Calculated properties

C8H5NiS5 (P21) was studied in r²SCAN+D3(BJ), where its maximum spin magnetic moment on a single atom equals 0.448 μ_B.
A-type Gd2O3 ((10-10)-plane biaxial strain: +0.5%) was studied in r2SCAN, where its maximum spin magnetic moment on a single atom equals 6.752 μ_B, its total energy per atom referenced to zero strain equals 0.207 meV per atom and its average in-plane stress (σ_xx + σ_yy)/2 (tensile > 0) equals 0.692 GPa.
Li5RuO4 (C2/m) was studied in PBEsol, where its maximum spin magnetic moment on a single atom equals 2.134 μ_B.
CaCu3O4 (Cmmm) (-1% uniaxial strain along [010]) was studied in r²SCAN+D3(BJ), where its maximum spin magnetic moment on a single atom equals 0.571 μ_B.
Within PBEsol, NiCr2SnO6 (R3) is found to have a maximum spin magnetic moment on a single atom of 2.794 μ_B.
Within r2SCAN, ZnRhF6 (P3) is found to have a maximum spin magnetic moment on a single atom of 0.901 μ_B and a ΔE relative to the R-3 configuration of 54.80 meV per atom.
Within HSE06, BaNiO2 (P3121) (up-up-down spin configuration) is found to have a maximum spin magnetic moment on a single atom of 1.643 μ_B.
Within HSE06, TiOF (P41212) is found to have a maximum spin magnetic moment on a single atom of 0.752 μ_B.
Within HSE06, CrZrN2 (C2/m) (spins 120° spiral) is found to have a maximum spin magnetic moment on a single atom of 2.592 μ_B.
Within HSE06, Mg2MnPN4 (Fmm2) is found to have a maximum spin magnetic moment on a single atom of 3.587 μ_B.
Rb3MnO4 (I-42m) (on the lattice of K3MnO4) was studied in r2SCAN, where its maximum spin magnetic moment on a single atom equals 1.672 μ_B.
Within LDA, CoCu3 (Pm-3m) (AFM ↑↑↓↓) is found to have a maximum spin magnetic moment on a single atom of 1.049 μ_B and an energy referenced to the solution from a parallel initial spin alignment of 30.69 meV per Co atom.
FeTaNbO6 (Cm) (120° spin spiral) was studied in HSE06, where its maximum spin magnetic moment on a single atom equals 3.687 μ_B and its energy difference E − E(ferromagnetic start) equals 1.323 meV per Fe atom.
GeCu2O4 (C2/c) ((110)-plane biaxial strain: -1%) was studied in r2SCAN, where its maximum spin magnetic moment on a single atom equals 0.666 μ_B, its total energy per atom referenced to zero strain equals 1.453 meV per atom and its average in-plane stress (σ_xx + σ_yy)/2 (tensile > 0) equals -1.677 GPa. In the lab, unstrained GeCu2O4 (I41/amd) shows an ordered moment of 0.89 μB (for Cu, 2 K, neutron powder diffraction).
Within PBEsol, Sc2TiVO6 (R3) (remark: not the ground state) is found to have a maximum spin magnetic moment on a single atom of 1.825 μ_B.
Within HSE06, RbCuInF6 (P-31m) (remark: doubtful: the run may have ended in a false, metastable or unconverged electronic or spin state) is found to have a maximum spin magnetic moment on a single atom of 0.882 μ_B.
Within HSE06, Cd2In3MnS8 (R-3m) is found to have a maximum spin magnetic moment on a single atom of 4.184 μ_B.
Within r2SCAN, Sc2ZrCo3 (P4/mmm) is found to have a maximum spin magnetic moment on a single atom of 1.227 μ_B.
Within HSE06, Ca2MgRhO6 (R-3) (biaxially strained by -3.6% in the (0001) plane, cell otherwise fixed) (remark: not the ground state) is found to have a maximum spin magnetic moment on a single atom of 1.580 μ_B.
Within HSE06, Mo3VO8 (Pmm2) (remark: doubtful) is found to have a maximum spin magnetic moment on a single atom of 1.695 μ_B.
Within r2SCAN, BaSrScFeO6 (F-43m) is found to have a maximum spin magnetic moment on a single atom of 2.502 μ_B.
NaBaVF6 (P312) ((0001)-plane biaxial strain: -1%) was studied in sX-LDA, where its maximum spin magnetic moment on a single atom equals 1.924 μ_B.
Within LDA, Li2InNiF8 (Cmmm) is found to have a maximum spin magnetic moment on a single atom of 0.777 μ_B.
Hf3VSe8 (R-3m) was studied in HSE06+D3(BJ) (remark: doubtful), where its maximum spin magnetic moment on a single atom equals 1.765 μ_B.